Calculated properties

Crystal & Symmetry & Theory & Volume per atom [A^3/atom] & experiment \\
\hline
Ca2Cu2Sn & C2/c & MACE-MPA-0 (machine-learned potential) & 22.4 & - \\
Mg3S2Se & Cm & DFT (PBEsol) & 23.7 & - \\
WMoS3Se & Pmc21 & PET-MAD-S 1.6+D3(BJ) (machine-learned potential) & 18.6 & - \\
monoclinic NaSbS2 & - & hybrid DFT (HSE06) & 24.5 & NaSbS2 (P-1): volume 23.95 Å³/atom (diffraction) \\